When MoS2 (P63/mmc) is measured, the electron affinity is 4 eV. A two-dimensional structure of rhombohedral molybdenum disulfide (number of layers: 1) was studied in PBE+D2, where its electron affinity equals 4.13 eV.
Within PET-OMAD-S (machine-learned potential), zinc-site cadmium (Cd<sub>Zn</sub>) in ZnHg<sub>2</sub>Te<sub>3</sub> (Cm) (on 1 of 5 sublattice sites) is found to have a substitution energy of 0.04 eV.
Within r2SCAN, oxygen-site nitrogen (N<sub>O</sub>) in Os<sub>2</sub>CsO<sub>6</sub> (I4<sub>1</sub>/amd) (on 1 of 24 sublattice sites) is found to have a lattice constant a of 7.178 Å, a lattice constant c of 10.15 Å, a mean distance from the doped site to its 2 nearest neighbours of 1.779 Å and a change in volume per atom of -0.027 %.
Measurements on SrGa2H2 (P-3m1) find a = 4.393, c = 4.699 Å (diffraction). Within PBE, SrGa2H2 (P-3m1) is found to have a lattice constant a of 4.433 Å and a lattice constant c of 4.726 Å.
Within PBEsol, a neutral O vacancy (next to 2 Ti) in Ba3ZrTi2O9 (P-3m1) (30-atom cell, from the pure elements) is found to have a defect formation energy of 5.52 eV.
In experiments on Ni2MnSn (Fm-3m), the saturation moment per atom is 1.05 μB (L2_1 Heusler). Within PBEsol, Heusler Ni2MnSn (Fm-3m) is found to have a net moment of 0.98 μB/atom.
The (101) face of lanthanum oxytelluride (I4/mmm) (3.9 Å slab) was studied in SevenNet-l3i5 (machine-learned potential), where its surface energy equals 0.57 J/m2.
Within LDA, a neutral zinc vacancy (V<sub>Zn</sub>) (site 3 of 3) in Zn<sub>3</sub>HgS<sub>4</sub> (Pm) (biaxially strained by +2% in (010) (hexagonal {11-20}), supercell of 32 atoms, referenced to the elemental phases) (remark: doubtful: it includes the strain energy of another functional's geometry) is found to have a defect formation energy of 3.87 eV.
Cr<sub>5</sub>Te<sub>5</sub>S<sub>3</sub> (Cm) was studied in PBEsol, where its energy of formation equals -0.33 eV/atom.
Within PET-OMat-S (machine-learned potential), Pb<sub>5</sub>S<sub>4</sub>Te (I4/m) is found to have an energy of formation of -0.49 eV/atom.
AlB2-type zirconium diboride (P6/mmm) was studied in WC, where its density of states within about 0.4 eV of the Fermi level equals 0.096 states/eV per atom.
Within r2SCAN, AlGa<sub>2</sub>InAs<sub>4</sub> (Cm) is found to have a mean distance from As to its 4 nearest neighbours of 2.504 Å.
The (11-20) surface of MgAl2N2 (R-3m) (9.1 Å film) was studied in SCAN (remark: doubtful: it includes the strain energy of another functional's geometry), where its surface energy equals 2.00 J/m2.
Within PBE, Pb<sub>4</sub>SrBa<sub>3</sub> (Cm) is found to have a density of 6.686 g/cm³, a mean distance to the nearest neighbour of 3.402 Å, a lattice constant a of 10.63 Å, a lattice constant b of 9.655 Å, a lattice constant c of 6.958 Å and a β of the conventional cell of 112.4 °.
Within PBEsol, SnCdLi<sub>2</sub> (Fm-3m) is found to have a lattice constant a of 6.620 Å, a density of 5.610 g/cm³, a mean distance to the nearest neighbour of 2.866 Å and a mean distance from Sn to its 8 nearest neighbours of 2.866 Å.
Within LDA, the (110) face of NiCoFe<sub>2</sub> (P4/mmm) (4.0 Å slab) (remark: doubtful: the cells may differ in a second way, such as a distortion that only some of them made, so their differences needn't come from the stated change) is found to have a surface energy of 2.45 J/m2.
A neutral carbon vacancy (V<sub>C</sub>) in tetragonal strontium carbide (C-rich limit, 24-atom supercell) was studied in SevenNet-l3i5+D3(BJ) (machine-learned potential), where its defect formation energy equals 2.98 eV.
In experiments on bulk CdSe (sphalerite, F-43m), the band gap is 1.7 eV (300 K, direct). The (110) face of zinc-blende cadmium selenide (8.8 Å slab) was studied in HSE06@PBE, where its theoretical smallest direct gap equals 2.107 eV.
A two-dimensional structure of ZrHf<sub>3</sub>S<sub>5</sub>Se<sub>3</sub> (Pm) (number of layers: 1) was studied in HSE06@PBE, where its theoretical band gap equals 1.60 eV.
Pb<sub>2</sub>Cs<sub>2</sub>IBr<sub>5</sub> (I4/mmm) was studied in PET-OMAD-S+D3(BJ) (machine-learned potential), where its energy of formation equals -1.44 eV/atom.
The (11-20) face of bismuth arsenide (R3m) (16.7 Å slab) was studied in PBEsol, where its mean distance to the nearest neighbour equals 2.775 Å, its distance between the film's outermost nuclei equals 14.81 Å and its shortest distance between two atoms equals 2.742 Å.
FeHfGe (P-62m) was studied in PBEsol (remark: doubtful), where its spin polarisation near the Fermi level equals -7.73 % and its largest spin moment on one atom equals 0.273 μB.
Measurements on TaS2 (P-3m1) find a work function of 5.2 eV. Within PBE+D3(BJ), a sheet of 1T-TaS2 (P-3m1) (1 layer) is found to have a work function of 5.03 eV.
Within PBEsol, cobalt-site nickel (Ni<sub>Co</sub>) in a sheet of CoNbTe<sub>2</sub> (on 1 of 8 sublattice sites) is found to have a work function of 4.44 eV.